DFT results

When monoclinic YScGa2N4 (C2/m) is calculated with DFT (PBEsol), the effective mass of electrons is 0.45 mₑ.
When orthorhombic BaZnO2 (barium zincate) (Cmcm) is calculated with DFT (PBEsol), the lowest q = 0 optical phonon frequency ν_opt (minus sign if imaginary) is 75.36 cm⁻¹, the average electronic part of the relative permittivity is 4.582 and the isotropically averaged refractive index n(λ → ∞) is 2.141.
We ran DFT (r2SCAN) on monoclinic Sr2ScWS3O3 (Cm) and found that its enthalpy of formation is -2.37 eV per atom.
When trigonal NbTaSi2C4 (P3m1) is calculated with PET-OMAD-S (machine-learned potential), the lowest q = 0 optical phonon frequency ν_opt (minus sign if imaginary) is 69.89 cm⁻¹.
We ran DFT (PBEsol) on hexagonal TaNiGa (P-6m2) (remark: without LO-TO splitting) and found that its highest phonon wavenumber at q = 0 (without LO–TO splitting) is 292 cm⁻¹.
We ran r²SCAN+rVV10 on rhombohedral KNa2Au3SbP (R3m) (-1.6% biaxial strain parallel to (0001)) and found that its energy difference ΔE with respect to the unstrained lattice is 2.586 meV/atom and its avg. in-plane stress (+ = tension) is -1.099 GPa.
When triclinic YLu2ScO6 (P1) is calculated with DFT (r2SCAN), the lowest q = 0 optical phonon frequency ν_opt (minus sign if imaginary) is 88.92 cm⁻¹, the average electronic part of the relative permittivity is 3.912 and the isotropically averaged refractive index n(λ → ∞) is 1.978.
We ran DFT-LDA on MgScPtAu (F-43m) and found that its lowest q = 0 optical phonon frequency ν_opt (minus sign if imaginary) is 72.25 cm⁻¹.
We ran hybrid DFT (HSE06) on trigonal PtPd2 (P-3m1) (+3% biaxial strain parallel to (0001)) and found that its lowest q = 0 optical phonon frequency ν_opt (minus sign if imaginary) is 90.05 cm⁻¹.
We ran hybrid DFT (HSE06) on orthorhombic ScNbO4 (scandium niobate) (Cmc21) (+0.8% biaxial strain parallel to (001)) and found that its theoretical minimum direct band gap is 4.478 eV, its energy difference ΔE with respect to the unstrained lattice is 1.455 meV/atom and its avg. in-plane stress (+ = tension) is 2.295 GPa. As measured, unstrained ScNbO4 (monoclinic wolframite-type, P2/c) has a band gap of 4.8 eV (powder, UV-vis diffuse reflectance).
We ran HISS on B2 CoGa (Pm-3m) and found that its theoretical energy band gap is 0.00 eV.
When Cs2HgClBr3 (Immm) is calculated with DFT (r2SCAN) (remark: without LO-TO splitting), the highest phonon wavenumber at q = 0 (without LO–TO splitting) is 178 cm⁻¹.
We ran SevenNet-l3i5 (machine-learned potential) on Mg3CdO4 (P4/mmm) and found that its enthalpy of formation is -2.19 eV per atom.
We ran DFT-LDA on trigonal GeSnO (P3m1) and found that its volume is 16.9 Å³/atom.
When orthorhombic Mg2SO (Cmmm) (+1.8% [010]/[100] shear strain) is calculated with PBE0, the theoretical energy band gap is 4.00 eV.
When trigonal Mg2HgZn5Se8 (P3m1) (-1.5% strain applied along the [11-20] axis) is calculated with hybrid DFT (HSE06), the mean ε_trans is 0.449 %.
When cubic NaAu3TiS4 (P-43m) is calculated with DFT (PBEsol) (remark: doubtful), the low-frequency dielectric constant is 10.3.
We ran r²SCAN+rVV10 on trigonal Zr2SSe2Te (P3m1) and found that its volume is 26.2 Å³/atom.
When monoclinic In2SbGaAlAs5 (Cm) (+1.5% strain applied along the [001] axis) is calculated with BEEF-vdW, the energy difference ΔE with respect to the unstrained lattice is 0.916 meV/atom and the uniaxial stress (tension positive) is 0.715 GPa.
When tetragonal Ca2SrTi2O7 (I4/mmm) is calculated with MACE-MPA-0 (machine-learned potential), the K0 is 154 GPa.
When tetragonal LiSr2AgO4 (P4/mmm) (+1.5% strain applied along the [001] axis) is calculated with r²SCAN+rVV10, the volume is 13.8 Å³/atom.
When cubic PdPtSb (F-43m) is calculated with PET-MAD-S 1.6 (machine-learned potential), the stiffness matrix element C11 is 146.8 GPa, the stiffness matrix element C12 is 152.5 GPa and the stiffness matrix element C44 is -4.49 GPa.
When B2AsBi (P-4m2) is calculated with hybrid DFT (HSE06), the theoretical energy band gap is 0.90 eV.
We ran hybrid DFT (HSE06) on tetragonal NiAl4Ga (P4/mmm) and found that its density of states within about 0.2 eV of the Fermi energy is 0.239 states/eV per atom.
We ran r²SCAN+D3(BJ) on tetragonal SrCu2O4 (I41/a) and found that its theoretical energy band gap is 1.04 eV.
When pyrochlore scandium disilicate (-3% biaxial strain parallel to (111)) is calculated with DFT (r2SCAN), the a is 9.183 Å, the density is 4.437 g cm⁻³, the nearest-neighbor distance averaged over all atoms is 1.810 Å, the shortest O–neighbor distance in the first coordination shell is 1.727 Å, the distance from O to its farthest first-shell neighbor is 2.010 Å and the lattice strain Δd/d0 of the (111) planes is 2.551 %. When unstrained Sc2Si2O7 (Fd-3m) is measured, a = 9.287 Å (powder, X-ray diffraction). When unstrained Sc2Si2O7 (pyrochlore, Fd-3m) is measured, the density is 4.28 g/cm³.
When tetragonal TiNiPd2 (P4/mmm) is calculated with HISS, the volume is 13.5 Å³/atom.
When tetragonal HfPtPd2 (P4/mmm) is calculated with vdW-DF2 (remark: without LO-TO splitting), the highest phonon wavenumber at q = 0 (without LO–TO splitting) is 172 cm⁻¹.
We ran DFT (r2SCAN) on orthorhombic LaZrNi2 (Amm2) and found that its enthalpy of formation is -0.25 eV per atom.
When chalcopyrite CuAlS2 (I-42d) (+2% uniaxial strain along [001]) is calculated with DFT (PBEsol), the low-frequency dielectric constant is 8.9. In the lab, unstrained CuAlS2 (I-42d) shows a static permittivity of 7.78 (average over crystal directions).
We ran MACE-MPA-0 (machine-learned potential) on orthorhombic Eu2Pd3 (Immm) and found that its isotropic shear modulus μ (Hill approximation) is 24.91 GPa, its E_VRH is 66.30 GPa, its VRH Poisson's ratio is 0.331, its isotropic aggregate VP is 3.321 km/s, its transverse elastic wave velocity in the polycrystal is 1.670 km/s and its Debye temperature (elastic) is 195.6 K.
When trigonal HfZrTiS6 (P3m1) is calculated with rVV10 (remark: doubtful), the effective mass of electrons is 1.02 mₑ.